{"compound": "CdKLiO2", "space_group": "P3m1", "method": "MACE-MPA-0 (machine-learned potential)", "frequency of the lowest Γ-point optical mode (negative values denote imaginary frequencies) [cm⁻¹]": 90.36}
{"compound": "Ge3Sn", "space_group": "R3m", "system": "(0001) in-plane biaxial strain of +0.5%", "method": "r²SCAN", "DOS near EF (about ±0.2 eV) [states/eV per atom]": 0.041, "E_strained − E_unstrained [meV atom⁻¹]": 0.555, "avg. in-plane stress (+ = tension) [GPa]": 0.688}
{"compound": "chalcopyrite CuGaTe2", "space_group": "I-42d", "system": "+1.5% [110] uniaxial strain", "method": "HSE06", "calculated electronic band gap [eV]": 1.3, "experiment": "unstrained CuGaTe2 (chalcopyrite, I-42d): band gap = 1.24 eV (direct)"}
{"compound": "Ag2CdS3SiTe", "space_group": "Cm", "method": "M06", "calculated Eg^dir [eV]": 2.216}
{"compound": "Mn3Pb", "space_group": "Fm-3m", "system": "in the unit cell of Mn3Ge", "method": "MACE-MPA-0 (machine-learned potential)", "frequency of the lowest Γ-point optical mode (negative values denote imaginary frequencies) [cm⁻¹]": 200.0}
{"compound": "half-Heusler FeTeTi", "method": "r²SCAN", "cell length a [Å]": 5.844, "density ρ [g/cm3]": 7.700, "mean nearest-neighbour (NN) spacing [Å]": 2.530}
{"compound": "GeHf4Sn3", "space_group": "P-43m", "system": "in the unit cell of Pb4GeSn3", "method": "PBEsol", "remark": "without LO-TO splitting", "highest phonon wavenumber at q = 0 (without LO–TO splitting) [cm⁻¹]": 162}
{"compound": "BiGaGe2Te5", "space_group": "Cm", "method": "r2SCAN0", "calculated electronic band gap [eV]": 1.3}
{"compound": "BrCl2Rb3", "space_group": "P-3m1", "method": "r²SCAN", "frequency of the lowest Γ-point optical mode (negative values denote imaginary frequencies) [cm⁻¹]": 51.89}
{"compound": "Sc4PAs3", "space_group": "Cmmm", "system": "+3% uniaxial strain along [010], other dimensions held", "method": "r2SCAN+SOC", "DOS near EF (about ±0.2 eV) [states/eV per atom]": 0.102, "E_strained − E_unstrained [meV atom⁻¹]": 10.38, "stress along the uniaxial loading direction (positive for tension) [GPa]": 5.238}
{"compound": "Cu2NiZn4", "space_group": "I4/mmm", "method": "HSE06", "calculated electronic band gap [eV]": 0.0}
{"compound": "Bi2CaO6Sn", "space_group": "R3", "method": "HSE06", "calculated electronic band gap [eV]": 4.2}
{"compound": "CuNiSb2", "space_group": "P-3m1", "method": "SevenNet-0 (machine-learned potential)", "average volume per atom [Å³ per atom]": 19, "experiment": "volume = 18.26 Å³/atom (diffraction)"}
{"compound": "Ag3Au3Ca2Ga4", "space_group": "Imm2", "method": "vdW-DF3-opt2", "average volume per atom [Å³ per atom]": 20}
{"compound": "NO2SrV", "space_group": "Ima2", "method": "PBEsol", "remark": "without LO-TO splitting", "highest phonon wavenumber at q = 0 (without LO–TO splitting) [cm⁻¹]": 947}
{"compound": "Rb2S4ScY", "space_group": "P-3m1", "method": "r²SCAN", "average volume per atom [Å³ per atom]": 26}
{"compound": "Al3P3S3Tl2", "space_group": "Pm", "method": "PBEsol", "electron effective mass [mₑ]": 0.20}
{"compound": "Y3Sc2GaN6", "space_group": "P3m1", "method": "r²SCAN", "remark": "without LO-TO splitting", "highest phonon wavenumber at q = 0 (without LO–TO splitting) [cm⁻¹]": 623}
{"compound": "AlMnSi", "space_group": "I4mm", "method": "HSE06", "calculated electronic band gap [eV]": 2.1}
{"compound": "BaMgSO", "space_group": "Cmcm", "method": "HSE06", "calculated electronic band gap [eV]": 3.6}
{"compound": "Cs2F6Pb", "space_group": "P-3m1", "system": "pressure: 6 GPa", "method": "PBEsol", "calculated Eg^dir [eV]": 3.769}
{"compound": "Ga2MgO4", "space_group": "R3m", "method": "r²SCAN", "calculated electronic band gap [eV]": 3.3}
{"compound": "Zn2GeSiAs4", "space_group": "I-42m", "method": "PBEsol", "elastic constant C44 [GPa]": 51.65, "νH": 0.266, "polycrystalline longitudinal sound velocity [km/s]": 4.955, "polycrystalline transverse sound velocity [km/s]": 2.798, "Debye temperature from elastic constants [K]": 331.6}
{"compound": "orthorhombic O5V2", "space_group": "Pmmn", "system": "(100) in-plane biaxial strain of +3%", "method": "LDA", "remark": "doubtful: it relaxed to a cell whose proportions differ from the given one's by over 8%", "average volume per atom [Å³ per atom]": 12, "experiment": "unstrained O5V2 (Pmmn): volume = 12.65 Å³/atom (diffraction)"}